First-principles data

Q: What does optB86b-vdW give for orthorhombic GeS in Pnma?
A: The enthalpy of formation is -0.34 eV atom⁻¹.
Experimentally, it has a formation enthalpy of -69 kJ/mol (orthorhombic).

Task: estimate the r2SCAN result for Pd2Se in I4/mmm.
Answer: atomic volume 20.7 Å3/atom

Task: estimate the r2SCAN+rVV10 result for CuS2 in P-421m.
Answer: atomic volume 18.1 Å3/atom
Experimentally, CuS2 (P21) has a volume of 15.50 Å³/atom (293 K, diffraction).

Q: What does DD-r2SCANH with spin-orbit coupling give for KAcO2 in R-3m?
A: The smallest vertical gap relative to the band gap Eg, both from DD-r2SCANH is 0.51 eV.

Q: What does r2SCAN give for B2Se3 in R32?
A: The enthalpy of formation is -0.16 eV atom⁻¹.

Task: estimate the HSE06 result for Ni5O6 in C2/m.
Answer: theoretical E_gap 1.91 eV

Task: estimate the r2SCAN result for Ca3CuGa2P3S in R3m (non-spin-polarized).
Answer: enthalpy of formation -1.14 eV atom⁻¹

Q: What does a learned potential, on a structure that the potential relaxed and DFT didn't give for KBa4O4 in I4/m?
A: The mean atomic volume of the structure optimised with a machine-learned potential and not with DFT is 24.10 Å3/atom, the MLFF formation energy E_form of the MLFF-optimised structure without DFT re-optimisation is -2.422 eV atom⁻¹ and the ΔE_MLIP vs. competing phases (MLIP-relaxed, not DFT-relaxed) is 131 meV per atom.

Q: What does r2SCAN give for Ca2Si3O8 in P-1?
A: The separation between the STH level and the top of the valence band is 2.62 eV, the EST (hole) is 1.01 eV and the O-centered hole polaron level depth is 2.62 eV.

Q: What does HSE06 give for MgNiO2 in P4/mmm?
A: The theoretical E_gap is 4.79 eV.

Task: estimate the r2SCAN+rVV10 result for La3AgSnS7 in P63.
Answer: volumetric mass density 5.09 g/cm^3, formation energy with respect to competing phases -8 meV per atom and E_coh 5.18 eV atom⁻¹
Experimentally, it has a density of 5.158 g/cm³ (hexagonal, X-ray density).

Task: estimate the r2SCAN+rVV10 result for Cs2CaSiTe4 in I-42m.
Answer: bulk modulus B0 18 GPa